First-principles data

C4H4N2O3 (space group #2) / r²SCAN+D3(BJ) / volume 8.8 Å³/atom; vs lab value: volume 9.08 Å³/atom (150 K, diffraction)
Mg2AgF5 (space group #63) / PBE0-1/3 / volume 12.5 Å³/atom
Hg2Mn2STe3 (space group #47) / GAM / volume 28.4 Å³/atom
SrBi2SnO6 (space group #146), (10-10) in-plane biaxial strain of -2.4% / DFT (PBEsol) / volume 15.2 Å³/atom
tin monoselenide (space group #186) / DFT (LDA) / volume 31.8 Å³/atom; vs lab value: SnSe (Fm-3m): volume 27.27 Å³/atom (diffraction)
TiSSe (space group #5), I212121 ordering / GFN1-xTB (tight binding) (remark: doubtful: it relaxed to a cell whose proportions differ from the given one's by over 8%) / volume 23.3 Å³/atom
Mg5S2SeTe2 (space group Cm) / DFT (r2SCAN) / volume 27.3 Å³/atom
Pd2AuAgSn4 (space group #164), uniaxially strained by +0.5% along [0001] / DFT (PBEsol) / volume 21.0 Å³/atom